DFT-r2SCAN gives the (01-11) face of ordered Cd0.2Zn0.8S (space group P3m1, trigonal) (remark: may be polar) a surface energy γ of 0.56 J m-2.

DD-RSH-CAM with spin-orbit coupling predicts that LiMoS2 (space group P-1) has a calculated smallest vertical gap relative to the band gap Eg, both from DD-RSH-CAM of 0.03 eV.

DFT-r2SCAN predicts that BaCaAlO3Cl (space group P4/nmm, tetragonal) has a ΔEf of -3.09 eV atom⁻¹.

r2SCAN+rVV10 predicts that Lu3Co2Ga3 (space group Cmcm, orthorhombic) has a total magnetic moment per atom of 0.00 μB per atom.

G0W0 from r2SCAN gives Ba2HfO4 (space group I4/mmm, tetragonal) (start: r²SCAN) a smallest direct quasiparticle gap from G0W0 on top of r2SCAN of 5.54 eV and a direct QP gap minus fundamental QP gap (G_0W_0 from r2SCAN) of 0.21 eV.

DFT-PBEsol predicts that La3Ni2Sn3 (space group Cmcm, orthorhombic) has a volume of 24.1 A^3/atom.

DFT-r2SCAN gives Au3SnP7 (space group P21/m) a calculated energy band gap of 0.12 eV.

DFT-r2SCAN predicts that cubic potassium calcium trifluoride has a rigidity modulus of 28 GPa and an elastic modulus of 72 GPa.

DFT-HSE06 gives Mn2Te3O8 (space group C2/c, monoclinic) a calculated energy band gap of 3.60 eV.

DFT-r2SCAN gives Hf15NbC8N8 (space group P1, triclinic) a ρ_calc of 12.88 g/cm^3, an energy relative to the most stable decomposition products of 13 meV per atom, an E_coh of 7.80 eV atom⁻¹ and a density of states at the Fermi energy of 0.21 per eV per atom.

r2SCAN+rVV10 predicts that K2PbBi2 (space group C2/m) has a ρ_calc of 6.18 g/cm^3, an energy relative to the most stable decomposition products of 13 meV per atom and an E_coh of 2.40 eV atom⁻¹.

r2SCAN+rVV10 predicts that Zn2Sn2Sb3As (space group C2) has a formation energy E_f of the most favorable swap defect between two different elements of -0.01 eV.

the study of adsorption in HSE06 (starting from r2SCAN's structures) predicts that the (11-20) surface of TiNbGa (space group P63/mmc) has an E_ads(Cl) from HSE06 of -2.783 eV.

r2SCAN+rVV10 gives La5Bi4Se (space group Immm, orthorhombic) a calculated energy band gap of 0.00 eV.

r2SCAN+rVV10 predicts that AgGa5Se8 (space group Amm2, orthorhombic) has a rigidity modulus of 23 GPa and an elastic modulus of 58 GPa.

DFT-r2SCAN predicts that the (110) face of LaPd3Se4 (space group Pm-3n, cubic) (remark: on the second side of (110), nearest to Pd) has a r2SCAN energy of CH4 fragments coadsorbed on neighboring sites of 0.62 eV.

DFT-r2SCAN gives the (001) face of Ni3ZnB2 (space group C2/m, monoclinic) (non-spin-polarized) an E_vac − EF of 3.74 eV.

DFT-r2SCAN predicts that a neutral missing Mg atom in BaMg2Ag9 (space group I41/amd, tetragonal) (under magnesium-rich conditions) has a defect formation energy of 0.96 eV.

r2SCAN+rVV10 predicts that VZn6 (space group Fm-3m) has a K0 of 95 GPa.

DFT-HSE06 predicts that Sr6ScGa(BO3)6 (space group R-3) has a total magnetic moment per atom of 0.00 μB per atom.

DFT-HSE06 predicts that monoclinic Li2ZrO3 (space group C2/c) has a calculated direct band gap of 5.52 eV and a calculated band gap with SOC of 5.51 eV. Experimentally, it has a smallest direct gap of 5.5 eV (powder, UV-vis diffuse reflectance).

DFT-r2SCAN predicts that infinite-layer CaCuO2 has a rigidity modulus of 75 GPa and an elastic modulus of 190 GPa.

the study of adsorption in HSE06+D4 (starting from r2SCAN's structures) predicts that the (110) surface of LuHfRu2 (space group Fm-3m) has a HSE06+D4 adsorption energy of hydrogen of -1.37 eV.

r2SCAN+rVV10 predicts that dirubidium molybdate (space group C2/m, monoclinic) has a total magnetic moment per atom of 0.00 μB per atom.